Simulation summary

Formula; Symmetry; System; Functional; Remark; Result; measured
Sn3HfF10; Pmmm, #47; 12 GPa; GGA-PBE; -; "d_max from Hf to its first coordination shell 2.150 Å; relative volume variation -11.24 %"; -
titanium tetrabromide; C2/c, #15; under biaxial strain of +2.4% in the (001) plane, other dimensions fixed; PET-MAD-S 1.6+D3(BJ) (machine-learned potential); -; "strain-induced change in total energy 2.347 meV atom⁻¹; avg. in-plane stress (+ = tension) 0.477 GPa"; -
Pb2TiSnO6; P4/mmm, #123; -; PBE0; -; computed band-gap energy 3.8 eV; -
hexagonal boron nitride; -; -; GW (G0W0 from PBE); -; computed band-gap energy 5.1 eV; band gap 6.4 eV (hexagonal, approximate)
Cs2CoSe2; Ibam, #72; +0.8% (100) biaxial strain; GGA-PBEsol; not the ground state; "largest local magnetic moment (spin contribution) 2.129 Bohr magnetons; strain-induced change in total energy 0.559 meV atom⁻¹; avg. in-plane stress (+ = tension) 0.334 GPa"; -
CsAgH2; R-3m, #166; -; PET-OMat-S (machine-learned potential); -; average volume per atom 18 Å3/atom; -
Mo2S2SeTe; P3m1; -; LAK; doubtful: it includes the strain energy of another functional's geometry; E_f -0.6 eV atom⁻¹; -
Sr2TiMnO6; Fm-3m, #225; +3.6% [001]/[110] shear strain; DFT-LDA; doubtful: the result may have an error that comes from the set-up or the analysis; average electron effective mass 0.49 m_0; -
Pd6AlBi; P4/mmm, #123; under uniaxial strain of -1.5% in the [001] direction, other dimensions fixed; r²SCAN; doubtful; density of states within about 0.2 eV of the Fermi energy 0.267 states/eV per atom; -
ThPt2Si2; I4/mmm; -2.4% biaxial strain in the (100) plane; r²SCAN; -; average volume per atom 18 Å3/atom; -
Co2Cu3; R-3m, #166; -3% (0001) biaxial strain; GGA-PBEsol; -; "density of states within about 0.2 eV of the Fermi energy 0.845 states/eV per atom; spin polarization near E_F -55.93 %; largest local magnetic moment (spin contribution) 1.466 Bohr magnetons; avg. in-plane stress (+ = tension) -14.98 GPa"; -
ZrMo3Te8; Pm; at 2 GPa; vdW-DF-cx; -; density of states within about 0.4 eV of the Fermi energy 0.492 states/eV per atom; -
NiPt; R-3m, #166; under biaxial strain of +2% in the (0001) plane, other dimensions fixed; SevenNet-0 (machine-learned potential); -; "strain-induced change in total energy 19.61 meV atom⁻¹; avg. in-plane stress (+ = tension) 10.64 GPa"; -
Ca2LaGeP; P4mm, #99; -; WC; -; average volume per atom 32 Å3/atom; -
ThRu3Si2; P6/mmm, #191; +2% (11-20) biaxial strain; PET-OMat-S (machine-learned potential); -; average volume per atom 17 Å3/atom; -
ordered Mg0.25Cd0.5Zn0.25S; Pm, #6; +2.4% (001) biaxial strain; r2SCAN+D4; -; ε(0) 8; -
tetragonal barium peroxide; I4/mmm, #139; -0.8% (100) biaxial strain; MACE-MPA-0 (machine-learned potential); -; average volume per atom 17 Å3/atom; unstrained BaO2 (I4/mmm): volume 16.52 Å³/atom (diffraction)
wurtzite InN; P63mc; -2% biaxial strain in the (10-10) plane; GFN1-xTB (tight binding); -; min. optical phonon freq. at Γ (imag. as negative) 66.06 cm⁻¹; -
ordered Ta2Mo0.5W0.5Co; P4/mmm, #123; -; GGA-PBE; -; net spin moment 0.3 μ_B/atom; -
lithium bismuthate; R-3c, #167; same cell size and shape as LiNbO3; mBJ; -; average electron effective mass 0.66 m_0; -
MgZn2Se3; Pmm2, #25; -; r²SCAN; -; computed E_g (direct) 2.211 eV; -
ordered In0.875Ga0.125As; Pmm2, #25; -; GGA-PBE; doubtful: it includes the strain energy of another functional's geometry; E_f -0.2 eV atom⁻¹; -
Sc2CuGa8; P4/mmm, #123; -; PET-OMat-S (machine-learned potential); -; average volume per atom 17 Å3/atom; -
cristobalite-type BPO4; I-4; +1% uniaxial strain along [100]; GGA-PBE; -; average volume per atom 11 Å3/atom; unstrained BPO4 (I-4): volume 10.38 Å³/atom (diffraction)
Si2CGe; P-4m2, #115; -; GGA-PBE; -; "density of states within about 0.2 eV of the Fermi energy 0.195 states/eV per atom; mean Fermi velocity ⟨v_F⟩ 4.798 10⁵ m/s"; -
V3PdHg8; P4/mmm, #123; -; GGA-PBE; doubtful: the average over energy may be far from the value at the Fermi level itself, and can even change the other way; density of states within about 0.4 eV of the Fermi energy 0.742 states/eV per atom; -
Cr2AlTaSe6; R3; -; rSCAN; doubtful: it includes the strain energy of another functional's geometry; E_f -0.8 eV atom⁻¹; -
CdI2-type SiS2; P-3m1; -; GGA-PBE; -; computed E_g (direct) 1.976 eV; -
ordered InAs0.5Sb0.5; P4mm, #99; initial space group P4mm; PBEsol+D3(BJ); doubtful; density of states within about 0.4 eV of the Fermi energy 0.368 states/eV per atom; -
YNi4B; P6/mmm; -1.5% uniaxial strain along [11-20]; PET-OMAD-S (machine-learned potential); -; "strain-induced change in total energy 1.692 meV atom⁻¹; uniaxial stress (tension positive) -3.081 GPa"; -
KAgTe; P4/nmm, #129; uniaxial strain ∥ [100]: +1.5%; GGA-PBEsol; -; "strain-induced change in total energy 0.866 meV atom⁻¹; uniaxial stress (tension positive) 0.627 GPa"; -
ZrMo2 Laves phase; -; +1.6% (001) biaxial strain; r²SCAN; -; "density of states within about 0.2 eV of the Fermi energy 0.525 states/eV per atom; strain-induced change in total energy 7.016 meV atom⁻¹; avg. in-plane stress (+ = tension) 3.672 GPa"; -